Simulation summary

We ran r2SCAN on NbAu<sub>2</sub>Ag [#160] and found that its cell volume per atom is 17.6 Å^3/atom.
We ran PBEsol on ZrNbCAs [#164] and found that its cell volume per atom is 14.9 Å^3/atom.
When MgPd<sub>8</sub> [#139] is calculated with PET-OMat-S (machine-learned potential), the cell volume per atom is 15.4 Å^3/atom.
We ran PBEsol on LaPdAuAg [#160] and found that its cell volume per atom is 21.5 Å^3/atom.
When CdPbS<sub>2</sub> [#12] is calculated with SCAN+rVV10, the cell volume per atom is 23.1 Å^3/atom.
We ran MACE-MPA-0 (machine-learned potential) on Cd<sub>4</sub>SeS<sub>3</sub> [#38] and found that its cell volume per atom is 28.6 Å^3/atom.
We ran r2SCAN on MnFe<sub>2</sub>Co<sub>3</sub>Ni<sub>4</sub> [#25] (remark: doubtful) and found that its cell volume per atom is 11.3 Å^3/atom.
We ran r2SCAN on Co2PdAu6 [C2/m] and found that its cell volume per atom is 16.2 Å^3/atom.
When VNi [#129] is calculated with MEAM (force field), the cell volume per atom is 12.6 Å^3/atom.
We ran PET-OMAD-S (machine-learned potential) on Rh2PtIn [I4/mmm] and found that its cell volume per atom is 15.1 Å^3/atom.
When perovskite RbCuF<sub>3</sub> [#140] is calculated with PET-MAD-S 1.6 (machine-learned potential), the cell volume per atom is 14.1 Å^3/atom.
When Cu<sub>3</sub>IrIn<sub>8</sub> [#221] is calculated with r2SCAN+D3(BJ)-ATM+SOC, the cell volume per atom is 20.7 Å^3/atom.
We ran r2SCAN on RbPtO6I [P312] and found that its cell volume per atom is 16.6 Å^3/atom.
When Sr4Cu4Si3Ge5 [Cm] is calculated with PET-MAD-S 1.6 (machine-learned potential), the cell volume per atom is 20.1 Å^3/atom.
We ran r2SCAN on Ca<sub>6</sub>SnGeO<sub>2</sub> [#51] and found that its cell volume per atom is 21.7 Å^3/atom.
We ran HSE06 on Zn2Ge2Sb3P [C2] and found that its cell volume per atom is 26.2 Å^3/atom.
When Sr8MgIn2 [Immm] is calculated with PET-OMat-S (machine-learned potential), the cell volume per atom is 42.3 Å^3/atom.
We ran PBEsol on TaRu<sub>3</sub>Al<sub>2</sub> [#123] and found that its cell volume per atom is 14.0 Å^3/atom.
We ran r2SCAN on MgZn<sub>3</sub>SeTe<sub>3</sub> [#25] and found that its cell volume per atom is 28.0 Å^3/atom.
When Y4N2STe2 [C2/m] is calculated with WC, the cell volume per atom is 23.3 Å^3/atom.
We ran HSE06 on Li<sub>2</sub>PbGeSe<sub>4</sub> [#121] and found that its cell volume per atom is 23.8 Å^3/atom.
When HfW<sub>2</sub>O<sub>8</sub> [#12] is calculated with rev-vdW-DF2, the cell volume per atom is 16.2 Å^3/atom.
When Sc<sub>3</sub>C [#71] is calculated with r2SCAN+SOC, the cell volume per atom is 19.6 Å^3/atom.
When Cu<sub>12</sub>AlGe<sub>3</sub> [#229] is calculated with PET-OMAD-S (machine-learned potential), the cell volume per atom is 12.2 Å^3/atom.
We ran PET-OMAD-S (machine-learned potential) on BeCd<sub>3</sub>SeTe<sub>3</sub> [#8] and found that its cell volume per atom is 29.3 Å^3/atom.
We ran r2SCAN+rVV10 on MnCO₃ [P2/c] (remark: not the ground state) and found that its cell volume per atom is 10.5 Å^3/atom. Measurements on MnCO3 (R-3c) find a volume of 10.32 Å³/atom (diffraction).
When KRbTiBrCl5 [Imm2] is calculated with HSE06, the cell volume per atom is 29.1 Å^3/atom.
When Pb2HgO2Cl2 [C2/m] is calculated with MACE-MPA-0 (machine-learned potential), the cell volume per atom is 22.9 Å^3/atom.
We ran SevenNet-0+D3(BJ) (machine-learned potential) on In<sub>3</sub>GaSe<sub>2</sub>S<sub>2</sub> [#6] and found that its cell volume per atom is 26.8 Å^3/atom.
When Nb<sub>2</sub>RhAl<sub>3</sub> [#194] is calculated with MS-B86bl, the cell volume per atom is 15.5 Å^3/atom.
When Li<sub>2</sub>SeO<sub>4</sub> [#91] is calculated with PBEsol, the cell volume per atom is 9.8 Å^3/atom. In the lab, Li2SeO4 (R-3) shows a volume of 12.41 Å³/atom (diffraction).
When Rb<sub>4</sub>Cu<sub>3</sub>AuO<sub>8</sub> [#8] is calculated with HSE06, the cell volume per atom is 20.4 Å^3/atom.